{"formula": "ScZnAlO4", "sg": "R3m", "xc": "HSE06", "calculated E_g^dir [eV]": 5.098}
{"formula": "Sb4S3SeTe2", "sg": "R3m, no. 160", "xc": "rVV10", "remark": "doubtful: the gap is so narrow that the bands may be inverted", "directionally averaged hole effective mass (harmonic mean) [m_e]": 0.254}
{"formula": "AlCuPt2", "sg": "P4/mmm, no. 123", "xc": "TM", "E_f [eV per atom]": -0.68}
{"formula": "alpha-gallium nitride", "case": "+1.2% uniaxial strain along [1-100]", "xc": "B3LYP", "calculated band-gap energy [eV]": 3.49, "expt.": "unstrained GaN (hexagonal, P63mc): band gap = 3.5 eV (0 K)"}
{"formula": "orthorhombic strontium hydride", "xc": "HSE06", "calculated band-gap energy [eV]": 4.17}
{"formula": "Sc2GeS", "sg": "R-3m", "case": "on the lattice of Sc2SiS", "xc": "r²SCAN", "DOS near E_F (about ±0.2 eV) [states/eV per atom]": 0.238, "Fermi-surface average of v_F [10⁵ m/s]": 5.081}
{"formula": "Al4PAs2Sb", "sg": "R3m, no. 160", "case": "+3% uniaxial strain along [0001]", "xc": "PET-MAD-S 1.6 (machine-learned potential)", "strain energy E_s [meV/atom]": 7.747, "uniaxial normal stress (compression negative) [GPa]": 3.511}
{"formula": "GaPd2SrP", "sg": "I4mm, no. 107", "xc": "r2SCAN+SOC", "atomic volume [Å^3/atom]": 18.8}
{"formula": "Fr3ScF6", "sg": "I4/m", "xc": "BEEF-vdW", "atomic volume [Å^3/atom]": 25.2}
{"formula": "Rh2RuTi3", "sg": "P4/mmm, no. 123", "xc": "PBEsol", "E_f [eV per atom]": -0.74}
{"formula": "Sr2NbO4", "sg": "I4/mmm", "case": "at 20 GPa", "xc": "PBEsol", "DOS near E_F (about ±0.2 eV) [states/eV per atom]": 0.329}
{"formula": "InKC2O6", "sg": "R-3, no. 148", "xc": "r²SCAN", "remark": "doubtful", "electron effective mass [m_e]": 0.89}
{"formula": "In3AlP4", "sg": "Pmm2", "xc": "PBEsol", "calculated band-gap energy [eV]": 1.08, "expt.": "In3AlP4 (alloy, P63mc): band gap = 2.05 eV (nanostructure, 300 K, cathodoluminescence)"}
{"formula": "CdZn5S2Se4", "sg": "P1, no. 1", "xc": "TASK", "calculated band-gap energy [eV]": 2.90}
{"formula": "Ag3PO4", "sg": "R3c", "xc": "r²SCAN", "unit-cell parameter a [Å]": 8.510, "c-axis lattice parameter [Å]": 10.46, "volumetric mass density [g/cm^3]": 6.359, "mean NN distance [Å]": 1.810, "expt.": "Ag3PO4 (P-43n): density = 6.37 g/cm³"}
{"formula": "AuRu2Hf3", "sg": "P4/mmm, no. 123", "xc": "MACE-MPA-0 (machine-learned potential)", "K_0 [GPa]": 159}